First-principles data

## Yb2Ni12P7 (P-6)
PBEsol results
P-wave velocity: 5.81 km/s
shear sound velocity: 2.92 km/s
Debye temperature θD: 427 K

## Bi₇O₅F₁₁ (C2)
PBE results
lattice parameter a: 13.632 Å
length of lattice vector b: 5.697 Å
c-axis length: 9.328 Å
lattice parameter β: 95.96 °
experiment: a = 13.524, b = 5.529, c = 9.189 Å (293 K, powder X-ray diffraction, on the paper's own axes)

## Bi₂Ge₃O₉ (P6₃/m)
SCAN results
ΔEf: -1.57 eV per atom

## RbCuZrS3 (Cmcm)
rVV10 results
lattice parameter a: 3.797 Å
length of lattice vector b: 14.540 Å
c-axis length: 9.893 Å
experiment: a = 3.76 Å (single crystal, 293 K, single-crystal X-ray diffraction, on the paper's own axes)

## 9R-BaRuO₃
revPBE+D3 results
lattice parameter a: 5.749 Å
c-axis length: 21.721 Å
experiment: a = 5.747, c = 21.602 Å (9R)

## Rh₂VSn (I4/mmm)
vdW-DF3-opt2 results
net spin moment: 0.30 μB/atom

## K₂Cd(CN)₄ (Fd-3m)
r2SCAN results
isotropic modulus of rigidity: 2.94 GPa
isotropic Young's modulus: 8.33 GPa
ν_iso: 0.417
elastic modulus C11: 21.9 GPa
elastic modulus C12: 14.3 GPa
elastic modulus C13: 14.3 GPa

## face-centered cubic Pd
r2SCAN+D4 results
mean atomic volume: 14.8 A^3/atom
experiment: volume = 14.71 Å³/atom (diffraction)

## wurtzite ZnS (P63mc), on the r2SCAN structure
an optimally tuned hybrid with spin-orbit coupling results
computed smallest direct gap: 4.06 eV
experiment: band gap = 3.91 eV (2H, 2 K, gap at Gamma)

## ZnCr2O4 (Fd-3m)
r2SCAN+D3 results
Cr spin magnetic moment ms: 2.40 μ_B

## ZrB12 (Fm-3m)
PBEsol, at 300 K with vibrations, on the crystal relaxed again in that results
mean atomic volume: 7.8 A^3/atom
experiment: volume = 7.81 Å³/atom (140 K, diffraction)

## α-Ti₃AlC₂
LAK results
isotropic modulus of rigidity: 141 GPa
isotropic Young's modulus: 330 GPa
ν_iso: 0.174
elastic modulus C11: 380 GPa
elastic modulus C12: 78.7 GPa
elastic modulus C13: 70.8 GPa
experiment: shear modulus = 124 GPa, Young's modulus = 301 GPa (polycrystal, coarse-grained), Poisson's ratio = 0.2